Calculated properties

DFT-PBEsol run on BaFe₂HfO₆ (#123) finished: density of states within about 0.2 eV of the Fermi level = 0.587 states/eV per atom, spin polarisation near the Fermi level = -64.65 %, largest spin moment on one atom = 2.439 μB
optB86b-vdW run on Nb₅C₂N₃ (#166) (remark: doubtful) finished: density of states within about 0.2 eV of the Fermi level = 0.413 states/eV per atom
WC run on Mo₂Al (#225) finished: density of states within about 0.2 eV of the Fermi level = 1.228 states/eV per atom, mean Fermi velocity = 3.446 10⁵ m/s
DFT-PBE run on ordered In₀.₇₅Al₀.₂₅P₀.₇₅As₀.₂₅ (#38) finished: density of states within about 0.2 eV of the Fermi level = 0.495 states/eV per atom
DFT-PBE run on L21 Ni₂MnIn, (001)-plane biaxial strain: -2.4% finished: density of states within about 0.2 eV of the Fermi level = 0.714 states/eV per atom, mean Fermi velocity = 4.278 10⁵ m/s, spin polarisation near the Fermi level = -37.08 %, largest spin moment on one atom = 3.459 μB, energy relative to the unstrained cell = 2.179 meV/atom, mean in-plane stress, positive in tension = -0.726 GPa [experimental value: unstrained Ni2MnIn (Fm-3m): ordered moment 3.7 μB (for Mn, 15 K, XMCD)]
DFT (LDA) run on Bi2RuAlO6 (Fm-3m), at 8 GPa finished: density of states within about 0.2 eV of the Fermi level = 0.436 states/eV per atom
DFT-PBEsol run on PdCo₂RuGe₂ (#187), under an applied pressure of 20 GPa finished: density of states within about 0.2 eV of the Fermi level = 0.813 states/eV per atom, largest spin moment on one atom = 0.000 μB
r2SCAN+rVV10 run on SiSn (Pm-3m) finished: density of states within about 0.2 eV of the Fermi level = 0.513 states/eV per atom, mean Fermi velocity = 14.76 10⁵ m/s
DFT-PBEsol run on CuGaAl (#69), (001)-plane biaxial strain: -1.5% finished: density of states within about 0.2 eV of the Fermi level = 0.310 states/eV per atom, energy relative to the unstrained cell = 3.959 meV/atom, mean in-plane stress, positive in tension = -2.762 GPa
optB88-vdW run on Sn₂Pd (#139), keeping the Bi₂Pd lattice finished: density of states within about 0.2 eV of the Fermi level = 0.544 states/eV per atom, mean Fermi velocity = 7.275 10⁵ m/s
DFT-PBE run on InGaSe₃ (#194), keeping the InGaS₃ lattice (remark: doubtful) finished: density of states within about 0.2 eV of the Fermi level = 0.023 states/eV per atom
WC run on ZrN (#187) finished: density of states within about 0.2 eV of the Fermi level = 0.749 states/eV per atom, mean Fermi velocity = 3.196 10⁵ m/s, shear modulus (Hill average) = 127.1 GPa, Young's modulus (Hill average) = 324.5 GPa, elastic constant C11 = 435.6 GPa, elastic constant C12 = 157.0 GPa [experimental value: ZrN (Fm-3m): shear modulus 160 GPa; ZrN (fcc, Fm-3m): Young's modulus 510 GPa]
PBE+D3(BJ) run on ReWS₂Se₂ (#156) finished: density of states within about 0.2 eV of the Fermi level = 0.495 states/eV per atom
RPBE run on FeRhPtAl (Pmmm) finished: density of states within about 0.2 eV of the Fermi level = 0.716 states/eV per atom, mean Fermi velocity = 3.041 10⁵ m/s, spin polarisation near the Fermi level = -68.14 %, largest spin moment on one atom = 2.958 μB
vdW-DF-C09 run on ordered IrGe₀.₂₅Si₀.₇₅ (#146) (remark: doubtful) finished: density of states within about 0.2 eV of the Fermi level = 0.102 states/eV per atom
DFT (LDA) run on SnSeTe, two-dimensional structure finished: density of states within about 0.2 eV of the Fermi level = 0.387 states/eV per atom
DFT-PBEsol run on TiTaAl₆ (#65), -3% (001) biaxial strain, out-of-plane dimension fixed finished: density of states within about 0.2 eV of the Fermi level = 0.295 states/eV per atom, energy relative to the unstrained cell = 32.45 meV/atom, mean in-plane stress, positive in tension = -11.83 GPa
DFT-PBEsol run on MnFeTe₂, two-dimensional structure, uniaxially strained in-plane by +2%, normal to a shortest lattice vector finished: density of states within about 0.2 eV of the Fermi level = 0.603 states/eV per atom, spin polarisation near the Fermi level = 50.16 %, largest spin moment on one atom = 2.088 μB, energy relative to the unstrained cell = 0.209 meV/atom, uniaxial stress, positive in tension = 0.097 N/m
vdW-DF-C09 run on Ge₂SbGaTe₅ (#156), (0001)-plane biaxial strain: -1% finished: density of states within about 0.2 eV of the Fermi level = 0.289 states/eV per atom, energy relative to the unstrained cell = 1.457 meV/atom, mean in-plane stress, positive in tension = -0.655 GPa
r2SCAN+rVV10 run on HfPtSe₂Te₂ (#10) (remark: doubtful) finished: density of states within about 0.2 eV of the Fermi level = 0.186 states/eV per atom
DFT-PBE run on TaVS₅ (#107), under an applied pressure of 6 GPa finished: density of states within about 0.2 eV of the Fermi level = 0.509 states/eV per atom
LAK run on rock-salt YBi (Fm-3m) finished: density of states within about 0.2 eV of the Fermi level = 0.121 states/eV per atom
DFT-PBE run on SiPdGe (#129) finished: density of states within about 0.2 eV of the Fermi level = 0.460 states/eV per atom, Drude plasma energy (mean over directions) = 7.518 eV, Drude plasma energy (in the basal plane) = 7.430 eV, Drude plasma energy (along c) = 7.691 eV, resistivity times mean free path, ρλ (mean over directions) = 8.152 10⁻¹⁶ Ω m², resistivity times mean free path, ρλ (in the basal plane) = 8.436 10⁻¹⁶ Ω m²
rev-vdW-DF2 run on TaMoSeTe₃, two-dimensional structure finished: density of states within about 0.2 eV of the Fermi level = 0.776 states/eV per atom
DFT-PBE run on Fe2Ni (I4/mmm), started as Fmmm finished: density of states within about 0.2 eV of the Fermi level = 0.795 states/eV per atom, mean Fermi velocity = 3.584 10⁵ m/s, largest spin moment on one atom = 2.644 μB, energy relative to the I4/mmm structure = 0.00 meV/atom
DFT (r2SCAN) run on TiNiSi₄ (#166), [112̄0] axis strained uniaxially by +0.5% finished: density of states within about 0.2 eV of the Fermi level = 0.313 states/eV per atom
DFT (r2SCAN) run on TaCuAl (#65) finished: density of states within about 0.2 eV of the Fermi level = 0.368 states/eV per atom
DFT (r2SCAN) run on fluorite-type LuH2 (Fm-3m), -0.5% biaxial strain in the (111) plane finished: density of states within about 0.2 eV of the Fermi level = 0.181 states/eV per atom, mean Fermi velocity = 7.692 10⁵ m/s, energy relative to the unstrained cell = 0.633 meV/atom, mean in-plane stress, positive in tension = -1.240 GPa
WC+SOC run on ZrNbN₂ (#187) finished: density of states within about 0.2 eV of the Fermi level = 0.378 states/eV per atom, mean Fermi velocity = 4.288 10⁵ m/s
r2SCAN+rVV10 run on Ge2Ga2Te5 (R3m) finished: density of states within about 0.2 eV of the Fermi level = 0.263 states/eV per atom
DFT-PBE run on Sr₂TiIrS₆ (#87) finished: density of states within about 0.2 eV of the Fermi level = 0.438 states/eV per atom
DFT (LDA) run on IrPd₃Si₄ (#6), keeping the IrNi₃Si₄ lattice finished: density of states within about 0.2 eV of the Fermi level = 0.188 states/eV per atom